{"compound": "rutile SnO2", "system": "-3% uniaxial strain along [001]", "method": "r²SCAN", "average volume per atom [Å3/atom]": 12.0, "experiment": "unstrained SnO2 (P42/mnm): volume = 11.92 Å³/atom (diffraction)"}
{"compound": "SnTiGe2Te2", "space_group": "P4mm", "method": "TM", "average volume per atom [Å3/atom]": 21.6}
{"compound": "TiSi3C4", "space_group": "P3m1", "system": "+1.6% uniaxial strain along [0001]", "method": "GFN1-xTB (tight binding)", "average volume per atom [Å3/atom]": 11.4}
{"compound": "Fe4Pt5", "space_group": "I4/mmm", "method": "mBEEF", "average volume per atom [Å3/atom]": 13.8}
{"compound": "pyrite-type ZnO2", "method": "PET-OMat-S (machine-learned potential)", "average volume per atom [Å3/atom]": 10.1}
{"compound": "WRuIr2", "space_group": "I4/mmm", "method": "r²SCAN+rVV10", "average volume per atom [Å3/atom]": 14.2}
{"compound": "Ca4N2ClI", "space_group": "P-6m2", "system": "-3% uniaxial strain along [11-20]", "method": "PET-OMat-S (machine-learned potential)", "average volume per atom [Å3/atom]": 20.9}
{"compound": "Sr3Zn", "space_group": "P4/mmm", "method": "WC", "average volume per atom [Å3/atom]": 37.4}
{"compound": "MgCdTe2", "space_group": "P4/mmm", "method": "PET-OMAD-S (machine-learned potential)", "average volume per atom [Å3/atom]": 26.4}
{"compound": "BaSrNi2Si2", "space_group": "P4mm", "method": "HSE06", "average volume per atom [Å3/atom]": 25.1}
{"compound": "MnFeB2", "space_group": "Amm2", "system": "+1.5% biaxial strain in the (001) plane", "method": "HISS", "average volume per atom [Å3/atom]": 8.9}
{"compound": "CdSrMgMoO6", "space_group": "F-43m", "method": "r²SCAN+D3(BJ)", "average volume per atom [Å3/atom]": 11.8}
{"compound": "Hg3Zn2Te5", "space_group": "I-4m2", "system": "-2.4% uniaxial strain along [001]", "method": "r²SCAN", "average volume per atom [Å3/atom]": 32.4}
{"compound": "YPO2F2", "space_group": "P-4m2", "method": "r²SCAN", "average volume per atom [Å3/atom]": 12.5}
{"compound": "Mn3Ir", "space_group": "Pm-3m", "method": "PBEsol", "average volume per atom [Å3/atom]": 11.4}
{"compound": "Ti3FeAl4", "space_group": "P4/mmm", "method": "r²SCAN", "average volume per atom [Å3/atom]": 14.9}
{"compound": "MoRuHg", "space_group": "I4mm", "method": "HSE12s", "average volume per atom [Å3/atom]": 16.5}
{"compound": "CuTe", "space_group": "R3m", "method": "HSEsol", "average volume per atom [Å3/atom]": 20.8, "experiment": "CuTe (Pmmn): volume = 22.45 Å³/atom (diffraction)"}
{"compound": "LiNbTeO6", "space_group": "R3", "method": "PET-OMat-S (machine-learned potential)", "average volume per atom [Å3/atom]": 11.9}
{"compound": "MgSnO3", "space_group": "Cmcm", "method": "rigid-ion Morse (force field)", "average volume per atom [Å3/atom]": 11.0}
{"compound": "Cu2CdSiS2Se2", "space_group": "Fmm2", "system": "at 1 GPa", "method": "PBEsol", "average volume per atom [Å3/atom]": 20.0}
{"compound": "AlBNP", "space_group": "Pmm2", "system": "-2% biaxial strain in the (010) plane", "method": "r²SCAN-L", "average volume per atom [Å3/atom]": 10.9}
{"compound": "Rb5CuSb2", "space_group": "R-3m", "method": "r²SCAN+D3(BJ)", "average volume per atom [Å3/atom]": 38.8}
{"compound": "In6P3Sb2As", "space_group": "C2/m", "method": "PET-OMat-S (machine-learned potential)", "average volume per atom [Å3/atom]": 24.2}